rock-salt LiBr (Fm-3m), neutral Br vacancy, 54-atom cell by PBE → calculated widest gap near the Fermi level 3.307 eV, calculated gap between filled and empty levels 0.557 eV; vs measured: undoped LiBr (Fm-3m): optical gap = 7.2 eV (lowest absorption peak)
tetragonal ordered Mg0.5Zn0.5Cl2 (P-4m2), Se_Cl defect (next to 2 Zn), x_Se = 12.5% by PBE0@PBE (remark: doubtful) → calculated widest gap near the Fermi level 2.799 eV
rhombohedral ordered PbS0.5Te0.5 (R-3m) by PBEsol → calculated widest gap near the Fermi level 0.521 eV, calculated gap between filled and empty levels 0.521 eV
rhombohedral YAlO3 (R-3c) by B3LYP → calculated widest gap near the Fermi level 7.168 eV, calculated gap between filled and empty levels 7.168 eV
ferroelectric LiTaO3, Nb_Ta defect, 1-in-8 replacement by HSE06@PBE → calculated widest gap near the Fermi level 5.532 eV, calculated gap between filled and empty levels 5.532 eV; vs measured: undoped LiTaO3 (R3c): band gap = 4.7 eV
monoclinic Ga2S3, Br_S defect (site 3 of 3), 1-in-18 replacement by PBE → calculated widest gap near the Fermi level 1.208 eV, calculated gap between filled and empty levels 0.000 eV; vs measured: undoped Ga2S3 (Cc): band gap = 3.2 eV
monoclinic LuTaO4 (P2/c) by HSE06@PBE → calculated widest gap near the Fermi level 6.335 eV, calculated gap between filled and empty levels 6.335 eV
monoclinic GaAl2N3 (P2) by PBEsol (remark: doubtful: it relaxed to a cell whose proportions differ from the given one's by over 8%) → calculated widest gap near the Fermi level 3.198 eV, calculated gap between filled and empty levels 3.198 eV; vs measured: GaAl2N3 (alloy, P63mc): band gap = 4.87 eV (film, optical transmittance and reflectance)
monoclinic ordered In0.4Ga0.2Al0.4P (Cm) by HSE06@PBE → calculated widest gap near the Fermi level 2.204 eV, calculated gap between filled and empty levels 2.204 eV
γ-SnF2 (P41212), In substituting for Sn, 25% In by PBE0@PBE (remark: doubtful) → calculated widest gap near the Fermi level 2.003 eV
Mg2CdZnO4 (Pmm2), B substituting for Zn, 1 in 4 by PBEsol+D3(BJ) → calculated widest gap near the Fermi level 1.028 eV, calculated gap between filled and empty levels 0.000 eV
orthorhombic ordered InBr0.5I0.5 (Amm2) by PBE → calculated widest gap near the Fermi level 1.259 eV, calculated gap between filled and empty levels 1.259 eV
Ge3Si3N8 (P-6), O substituting for N (next to 3 Ge), 6.25% O by PBEsol → calculated widest gap near the Fermi level 2.647 eV, calculated gap between filled and empty levels 0.000 eV
monoclinic InAlBN3 (Cm), In_Al^{×} defect (site 1 of 2), 36 atoms per supercell by HSE06@PBE → calculated widest gap near the Fermi level 2.009 eV, calculated gap between filled and empty levels 2.009 eV
orthorhombic Li2SiO3 (Cmc21), O_i^{×} defect, 48 atoms per supercell by PBEsol+D3 → calculated widest gap near the Fermi level 3.887 eV, calculated gap between filled and empty levels 3.887 eV
t-HfO2, biaxially strained by +3% in the (001) plane by GW (G₀W₀@PBE) → calculated widest gap near the Fermi level 5.623 eV, calculated gap between filled and empty levels 5.623 eV; vs measured: HfO2 (phase not stated): band gap = 6.0 eV (gate dielectric)
orthorhombic TiGeO4 (Cmmm) by PBE → calculated widest gap near the Fermi level 1.196 eV, calculated gap between filled and empty levels 1.196 eV
W4SeS7 (Cm), neutral S vacancy (site 3 of 7), 24-atom cell by HSE06@PBE → calculated widest gap near the Fermi level 0.855 eV, calculated gap between filled and empty levels 0.855 eV
Cd2Zn4S3Te3 (Cm), neutral Cd vacancy (next to 2 S and 2 Te), 36-atom cell by PBE0@PBE → calculated widest gap near the Fermi level 2.275 eV, calculated gap between filled and empty levels 2.275 eV
rhombohedral Si (R-3m), biaxially strained by -2% in the (111) plane by HSE06@PBE → calculated widest gap near the Fermi level 0.955 eV, calculated gap between filled and empty levels 0.955 eV; vs measured: unstrained Si (diamond cubic, Fd-3m): band gap = 1.12 eV (300 K, absorptance spectroscopy with Tauc analysis)
trigonal ordered In0.5Ga0.5S0.75Se0.25 (P3m1) by HSE06@PBE → calculated widest gap near the Fermi level 1.525 eV, calculated gap between filled and empty levels 1.525 eV
zhangpeishanite (BaFCl), S_Cl defect, 1-in-8 replacement by revPBE+D3 → calculated widest gap near the Fermi level 4.400 eV, calculated gap between filled and empty levels 0.476 eV
rhombohedral ordered AlAs0.5Sb0.5 (R3m) by AM05 → calculated widest gap near the Fermi level 0.710 eV, calculated gap between filled and empty levels 0.710 eV
tetragonal Ba2SrTi3O9 (P4mm) by optB86b-vdW → calculated widest gap near the Fermi level 1.792 eV, calculated gap between filled and empty levels 1.792 eV
Sc2O3 (R-3c), neutral O vacancy, 40-atom cell by PBE → calculated widest gap near the Fermi level 3.136 eV, calculated gap between filled and empty levels 1.055 eV; vs measured: undoped Sc2O3 (cubic, Ia-3): band gap = 6.0 eV
Sn2S3Se (R-3m), Sb substituting for Sn (next to 6 S), 6.25% Sb by r2SCAN+D3(BJ) (remark: doubtful) → calculated widest gap near the Fermi level 0.791 eV
ilmenite-type MgSnO3, Si_Sn defect, 1-in-8 replacement by r2SCAN+rVV10 → calculated widest gap near the Fermi level 3.465 eV, calculated gap between filled and empty levels 3.465 eV; vs measured: MgSnO3 (phase not stated): optical gap = 3.38 eV (film, direct allowed, spray-deposited from 1:1 Mg:Sn solution, annealed at 500 C, Tauc plot)
orthorhombic BeS2 (Cccm), Lu_Be defect, 25% Lu doping, +4.5% biaxial strain in the (001) plane by r2SCAN+D3(BJ) → calculated widest gap near the Fermi level 0.988 eV, calculated gap between filled and empty levels 0.000 eV
tetragonal Pb3S2Se (I4/mmm) by r2SCAN → calculated widest gap near the Fermi level 0.637 eV, calculated gap between filled and empty levels 0.637 eV
monoclinic ordered Sc0.25Ga0.25Al0.5N (Pm), V_N^{×} defect (next to 1 Al, 1 Ga and 2 Sc), 32 atoms per supercell by PBEsol → calculated widest gap near the Fermi level 1.336 eV, calculated gap between filled and empty levels 0.208 eV
wurtzite SiC, Cl_C defect, 1-in-18 replacement by PBEsol → calculated widest gap near the Fermi level 1.700 eV, calculated gap between filled and empty levels 0.000 eV; vs measured: undoped SiC (2H, P63mc): band gap = 3.3 eV (indirect)
orthorhombic ordered Sn0.75Ge0.25O2 (Immm) by HSE06+D3(BJ) → calculated widest gap near the Fermi level 2.979 eV, calculated gap between filled and empty levels 2.979 eV